Formula; Space group; System; Theory; Remark; Result; experiment
H4SnN2F2; C2/m, #12; neutral Va_Sn defect, 36-atom cell; vdW-DF; -; "net spin moment of the cell 4 μB; largest spin moment on one atom 0.723 μB"; -
RbGeCl3; P21/m; -; DFT (LDA); doubtful: it includes the strain energy of another functional's geometry; formation energy -1.47 eV per atom; -
zinc-blende boron phosphide(1 1 0) surface; -; 9.6 Å film; r²SCAN+D3(BJ); -; ionization energy 5.78 eV; -
rutile SnO2; P42/mnm; (100) surface, 14.5 Å film; HSE06@PBE; -; computed smallest direct gap 2.710 eV; SnO2 (P42/mnm): band gap = 3.6 eV (n-type)
Ca2GeO4; P21/c; -; hybrid DFT (HSE06); -; "computed widest gap near the Fermi level 5.777 eV; computed gap between filled and empty levels 5.777 eV"; -
Pb4Se3Te; R-3m; neutral Se-on-Te antisite, 32-atom cell, from the pure elements; DFT-PBE; -; formation energy -0.28 eV; -
cubic strontium fluoride(1 1 0) surface; Fm-3m, #225; 16.3 Å film; DFT (r2SCAN); -; "mean distance to the nearest neighbour 2.473 Å; distance between the film's outermost nuclei 14.33 Å; shortest distance between two atoms 2.411 Å"; -
NiPtSi2; Pmc21, #26; -; PET-OMat-S (machine-learned potential); -; volume 13.7 Å³ per atom; -
Zn3Cd2S3Se2(11-20) surface; R3m, #160; 7.9 Å film; DFT (LDA); -; surface energy 0.49 J/m²; -
Zr2HfCN2(10-10) surface; P-3m1, #164; 5.6 Å film; DFT-PBEsol; -; "mean distance to the nearest neighbour 2.081 Å; distance between the film's outermost nuclei 4.234 Å; shortest distance between two atoms 2.022 Å"; -
tin monosulfide(0 1 0) surface; Pnma, #62; 8.1 Å film; hybrid DFT (HSE06); -; electron affinity 3.81 eV; SnS (Pnma): electron affinity = 3.65 eV (single crystal, 300 K, XPS and IPES)
In2SeS; R3m; sheet, 4 layers; r²SCAN+rVV10; -; computed smallest direct gap 1.126 eV; -
ordered Sc0.25Al0.75N(0 1 0) surface; Cm, #8; 4.8 Å film; DFT-PBEsol; -; "mean distance to the nearest neighbour 1.854 Å; distance between the film's outermost nuclei 3.485 Å; shortest distance between two atoms 1.800 Å"; -
AgAu3(0 1 0) surface; C2/m, #12; 4.3 Å film; PW91; -; work function 4.74 eV; -
BAlSbAs; P1, #1; neutral As_Sb defect (next to 2 Al and 2 B), 48-atom cell, from the pure elements; DFT-PBEsol; -; formation energy -0.57 eV; -
Cd2Zn8TeS5Se4; Pm; -; DFT (LDA); -; "density 5.173 g/cm³; mean distance to the nearest neighbour 2.361 Å; lattice constant a 6.808 Å; lattice constant b 3.944 Å; lattice constant c 16.32 Å; β of the conventional cell 97.97 °"; -
ordered Mg0.5Cd0.5Te; P3m1, #156; As_Te defect (next to 3 Cd and 1 Mg), 1 in 18; DFT (LDA); doubtful; "net spin moment of the cell 0.395 μB; largest spin moment on one atom 0.048 μB"; -
rock-salt barium selenide; Fm-3m, #225; -; DFT-PBE; -; bulk modulus 36 GPa; bulk modulus = 43.4 GPa
MoW2Ge2Si4(1 0 0) surface; Fmm2, #42; 6.9 Å film; DFT (r2SCAN); -; "mean distance to the nearest neighbour 2.536 Å; distance between the film's outermost nuclei 5.014 Å; shortest distance between two atoms 2.486 Å"; -
AlInO3; R32, #155; N_O defect (next to 2 Al and 2 In), 16.7% N; DFT-PBEsol; -; "computed widest gap near the Fermi level 1.432 eV; computed gap between filled and empty levels 0.233 eV"; -
ordered Sc0.5Al0.5N; P3m1, #156; neutral Va_N defect (next to 3 Al and 1 Sc), 36-atom cell; DFT-PBE; -; "mean outward shift of the defect site's first shell of neighbours 0.048 Å; largest shift of a host atom 0.110 Å"; -
VHfO4(0 0 1) surface; P21, #4; 5.0 Å film; DFT (r2SCAN); -; largest spin moment on one atom 0.843 μB; -
ordered Zr0.5Ti0.5N; Cmmm, #65; -; DFT (r2SCAN); -; density of states within about 0.4 eV of the Fermi level 0.393 states/eV per atom; -
VTiGe4; F222, #22; neutral Ti_V defect, 36-atom cell; r²SCAN+SOC; -; density of states within about 0.4 eV of the Fermi level 0.403 states/eV per atom; -
α-PbMgNa2; -; neutral Va_Pb defect, 32-atom cell; DFT (r2SCAN); doubtful: the moment doesn't fit the electron count, so bands are partly filled on this k-mesh; "net spin moment of the cell 1.118 μB; largest spin moment on one atom 0.020 μB"; -
ordered Zr0.5Hf0.5O2; I-4m2, #119; Bi_Hf defect, 1 in 5; DFT-PBEsol; -; "net spin moment of the cell 1 μB; largest spin moment on one atom 0.174 μB"; -
iron trigallide; P42/mnm, #136; -; DFT-PBEsol; -; "lattice constant a 6.202 Å; lattice constant c 6.480 Å; density 7.061 g/cm³; mean distance to the nearest neighbour 2.357 Å; shortest distance between two atoms 2.344 Å"; a = 6.263, c = 6.556 Å (tP16)
alpha-silicon nitride; -; S_N defect (site 3 of 4), 1 in 16; HSE06@PBE; -; "computed widest gap near the Fermi level 2.815 eV; computed gap between filled and empty levels 1.451 eV; net spin moment of the cell 1 μB; largest spin moment on one atom 0.187 μB"; undoped Si3N4 (P31c): optical gap = 5.6 eV (powder, diffuse reflectance edge)
RhCoFe2; Fm-3m, #225; -; DFT (LDA); doubtful: it includes the strain energy of another functional's geometry; energy of mixing from FeRh and FeCo in the Pm-3m structure 32.91 meV/atom; -
ordered Mg0.5Zn0.5Cl2; C2/m, #12; Bi_Mg defect, under +1.6% of biaxial strain in the (100) plane ({0001} on the underlying hexagonal axes), 1 in 6; MACE-MPA-0+D3(BJ) (machine-learned potential); -; substitution energy 3.62 eV; -
GeSiN2O; Cc, #9; Al_Ge defect, 25% Al; DFT (LDA); doubtful: the moment doesn't fit the electron count, so bands are partly filled on this k-mesh; "computed widest gap near the Fermi level 3.840 eV; computed gap between filled and empty levels 0.000 eV"; -
4H-SiC; P63mc; (10-10) surface, 10.7 Å film, hydrogen-capped; PBE+D4; doubtful: it includes the strain energy of another functional's geometry; surface energy relative to the bulk and H2 molecules 0.233 J/m²; -